Compound, Symmetry, Method, E_form [eV/atom], experiment
YGa, Cmcm, revTPSS, -0.74, "formation enthalpy = -140 kJ/mol (powder, high-temperature direct synthesis calorimetry)"
Nb3Ir, Pm-3n, revTPSS, -0.41, -
PbTaSe2, P-6m2, rVV10, -0.59, -
tetragonal CsAuI3 perovskite, -, r2SCAN+D3, -0.82, -